Calculations on Ca2FeO3 (space group Immm) with r²SCAN (remark: not the ground state) yield a largest normal-mode wavenumber at the simulation cell's Brillouin-zone center of 516.6 cm⁻¹ and a max. atomic spin moment m_s of 3.553 μB.
With OFR2, we obtain for CrB-type NbB ((001)-plane biaxial strain: +1.6%) a mean atomic volume of 11.6 Å3/atom. In the lab, unstrained NbB (Cmcm) shows a volume of 11.39 Å³/atom (diffraction).
With PET-MAD-S 1.6 (machine-learned potential), we obtain for In2AlN3 (space group P3m1) ((0001)-plane biaxial strain: -1%) a mean atomic volume of 13.6 Å3/atom.
With PET-MAD-S 1.6 (machine-learned potential), we obtain for Sr2ScLaIr (space group P4/mmm) (remark: without LO-TO splitting) a highest phonon wavenumber at q = 0 (without LO–TO splitting) of 173 cm⁻¹.
Calculations on Ta2NbTi3C3 (space group P3m1) with PET-OMat-S (machine-learned potential) yield a B_0 of 176 GPa.
Calculations on HfTiCSb (space group P63mc) with HSE06 (remark: without LO-TO splitting) yield a highest phonon wavenumber at q = 0 (without LO–TO splitting) of 584 cm⁻¹.
Calculations on Sc2Mn2Ni3Rh (space group Fmmm) with PBEsol yield an excess enthalpy over a mechanical mixture of P4/mmm ScMnRh2 and P4/mmm ScMnNi2 of -2.407 meV per atom, an isotropic Poisson ratio (VRH) of 0.315, a polycrystalline longitudinal sound velocity of 5.667 km s⁻¹, an aggregate shear-wave velocity V_S of 2.948 km s⁻¹ and a Debye temperature from elastic wave velocities of 410.9 K.
With B3PW91, we obtain for Zn2GaAl3O8 (space group R-3m) ((0001)-plane biaxial strain: +2.4%) a computed band gap of 5.39 eV.
With PET-OMat-S (machine-learned potential), we obtain for NaBiS2 (space group Pm) a mean atomic volume of 25.2 Å3/atom.
With GW (G0W0@HSE06), we obtain for InAlB2P4 (space group Pmm2) (at 7.5 gigapascals) a computed min. direct gap of 1.211 eV.
With LDA (VWN), we obtain for CaLa2CSn (space group P4/mmm) a mean density of states in a window of roughly ±0.4 eV centred on E_F of 0.353 states/eV per atom.
With r²SCAN, we obtain for PdAg5 (space group Cmmm) ((100)-plane biaxial strain: +0.8%) a longest Pd–X distance (X = first-shell neighbor) of 2.882 angstrom and a lattice strain perpendicular to the (100) planes of -1.141 %.
Calculations on V4S3O3 (space group C2) with r²SCAN yield a heat of formation of -1.75 eV atom⁻¹.
With PET-OMat-S (machine-learned potential), we obtain for WRuCoNi (space group Pmmm) ((001) in-plane biaxial strain of +3%, no out-of-plane cell relaxation) an elastic strain energy of 40.26 meV per atom and an average of the two in-plane principal stresses (tension taken as positive) of 15.82 GPa.
Calculations on ZrSi3C4 (space group Amm2) with GFN1-xTB (tight binding) yield a Debye temperature from elastic wave velocities of 621.4 K.
Calculations on FrCoF6 (space group R-3) with r²SCAN (remark: doubtful: two programs disagree under PBEsol) yield a mean atomic volume of 17.0 Å3/atom.
Calculations on ZrTaNiSi3 (space group Amm2) with RPA@r2SCAN yield a heat of formation of -0.43 eV atom⁻¹.
With PBEsol, we obtain for C15 ZrCo2 (-0.8% strain applied along the [001] axis) a basal-plane resistivity due to electron-phonon scattering at 300 K of 41.65 μΩ-cm, a phonon-limited resistivity along the c axis at 300 K of 42.18 μΩ-cm, a dimensionless electron–phonon coupling λ_el-ph of 0.515 and an electron mean free path at 300 K of 2.238 nm.
With PBEsol, we obtain for CsAg2RhF6 (space group R-3) a lowest q = 0 optical phonon frequency ν_opt (minus sign if imaginary) of 41.12 cm⁻¹, a mean electronic dielectric constant ε_∞ of 3.299, a zero-frequency electronic refractive index (directional average) of 1.816 and a double refraction (n_e − n_o) of -0.023.
With MS1, we obtain for Si3P4 (space group Fd-3m) (remark: doubtful) a mean density of states in a window of roughly ±0.4 eV centred on E_F of 0.293 states/eV per atom.
With r2SCAN+rVV10, we obtain for tungstenite (WS2) (space group P63/mmc) a mean atomic volume of 18.1 Å3/atom. Measurements on WS2 (P63/mmc) find a volume of 17.68 Å³/atom (diffraction).
Calculations on NaIrTe2 (space group P63/mmc) (+1.5% biaxial strain in the (0001) plane) with HSE06 yield a lattice strain perpendicular to the (0001) planes of -1.312 %.
With PET-OMat-S (machine-learned potential), we obtain for WHf2O6 (space group C2) a B_0 of 37 GPa.
With r²SCAN, we obtain for BaSiCl5F (space group I4mm) (remark: doubtful: two programs disagree under PBEsol) an avg. NN distance (F) of 1.678 angstrom.